Calculated properties

| Crystal | Space group | System | Theory | Remark | Result | lab value |
|---|---|---|---|---|---|---|
| CaNaSCl | R3m | - | DD-PBE0 | - | computed lowest direct band-gap energy E_dir 5.422 eV | - |
| PtCu5 | P2/m | - | PET-OMat-S (machine-learned potential) | - | atomic volume 12.5 Å^3/atom | - |
| Hf4C3O | Cmmm | - | DFT (PBEsol) | without LO-TO splitting | highest-frequency Γ mode without LO–TO splitting 679 cm-1 | - |
| CaRhSn5 | P4/mmm | - | SevenNet-l3i5 (machine-learned potential) | - | heat of formation -0.40 eV/atom | - |
| KAlS2 | I-42d | - | DFT (PBEsol) | - | lowest q = 0 optical phonon frequency ν_opt (minus sign if imaginary) 70.29 cm-1; orientationally averaged electronic relative permittivity εr,∞ 4.091; static refractive index n(0) averaged over directions 2.023; signed birefringence (nε − nω) -0.057 | - |
| ordered GaP0.6As0.4 | I-4m2 | - | HSE06 hybrid DFT | - | computed lowest direct band-gap energy E_dir 2.084 eV | GaP0.6As0.4 (alloy, F-43m): smallest direct gap 2.16 eV (polycrystal, 1e+17 carriers per cm³, 300 K, electroreflectance) |
| LaLuY2O6 | Pm | +1% uniaxial strain along [100], other dimensions held | DFT (PBEsol) | - | strain energy per atom 0.719 meV/atom; uniaxial stress (+ tensile, − compressive) 1.664 GPa | - |
| Au2In2TeSe3 | P1 | - | r2SCAN meta-GGA | - | heat of formation -0.38 eV/atom | - |
| In3Ga5P2As6 | R3m | -0.8% biaxial strain in the (0001) plane | GW (G0W0@r2SCAN) | - | computed lowest direct band-gap energy E_dir 0.807 eV | - |
| zirconium trialuminide | P4/mmm | - | HSE06 hybrid DFT | - | electronic DOS in a window of about ±0.2 eV centered on the Fermi energy 0.637 states/eV per atom | - |
| Rb2PbSe2O8 | R-3m | - | EV93 | - | hole effective mass (harmonic mean over directions) 2.989 m0 | - |
| Fe3PtMn2 | Cmmm | on the lattice of Fe3PtPd2 | DFT (PBEsol) | - | magnetic moment 2.39 μB per atom | - |
| LaScZn4 | P6/mmm | - | SOGGA11 | - | lowest q = 0 optical phonon frequency ν_opt (minus sign if imaginary) 108.5 cm-1 | - |
| MgZn2S3 | I-4m2 | - | DFT (PBEsol) | - | computed band gap 2.40 eV | - |
| Rb2ZnSnTe4 | I-42m | - | OFR2 | - | computed lowest direct band-gap energy E_dir 1.176 eV | - |
| As2Se3 | Pnma | - | PET-OMat-S+D3(BJ) (machine-learned potential) | - | atomic volume 23.7 Å^3/atom | As2Se3 (P21/c): volume 25.62 Å³/atom (diffraction) |
| LiF2H | P63/mmc | - | DFT (PBEsol) | - | heat of formation -2.38 eV/atom | LiF2H (R-3m): formation enthalpy -945.3 kJ/mol (298 K) |
| In2TaAsO8 | Cmmm | on the lattice of Ga2TaAsO8 | r2SCAN meta-GGA | - | computed lowest direct band-gap energy E_dir 2.538 eV | - |
| BeLiVO4 | I-4 | +0.75% biaxial strain in the (100) plane | optB88-vdW | - | atomic volume 11.2 Å^3/atom | - |
| ZrAgGa2 | P4/mmm | - | r2SCAN meta-GGA | - | lowest q = 0 optical phonon frequency ν_opt (minus sign if imaginary) 90.41 cm-1 | - |
| sodium silicide | P3m1 | - | HSEsol | - | computed band gap 0.00 eV | - |
| Ba3SrBi2In2S10 | Cm | - | DFT (PBEsol) | - | orientationally averaged electronic relative permittivity εr,∞ 7.327; static refractive index n(0) averaged over directions 2.707 | - |
| V4SnN2Se | P-6m2 | - | MS2 | - | magnetic moment 0.28 μB per atom | - |
| Fr5CuO2Te | P4/mmm | - | DFT (PBEsol) | - | computed lowest direct band-gap energy E_dir 0.302 eV | - |
| BaMg4Ga2Sn | P4/mmm | - | r2SCAN meta-GGA | - | lowest q = 0 optical phonon frequency ν_opt (minus sign if imaginary) 82.92 cm-1 | - |
| FeSi2 | Fm-3m | +2.4% biaxial strain in the (001) plane | MS2 | - | atomic volume 13.0 Å^3/atom | unstrained FeSi2 (P4/mmm): volume 12.88 Å³/atom (diffraction) |
| MgZn2O3 | Cmc21 | - | HSE06 hybrid DFT | - | computed band gap 3.43 eV | MgZn2O3 (alloy, P63mc): band gap 3.99 eV (film, optical transmission) |
| ZrRuCl6 | P31m | - | rVV10 | - | conduction-band effective mass 2.08 m0 | - |
| RuCo2Al3 | P4/mmm | - | HSE06 hybrid DFT | - | atomic volume 11.9 Å^3/atom | - |
| CdHgMg5S7 | R3m | - | DFT-LDA | doubtful: it includes the strain energy of another functional's geometry | heat of formation -1.20 eV/atom | - |
| Bi2SO6 | C2/c | - | RS-DDH | - | computed band gap 4.44 eV | - |
| Mg3HgSSe3 | Amm2 | - | DFT (PBEsol) | - | heat of formation -0.98 eV/atom | - |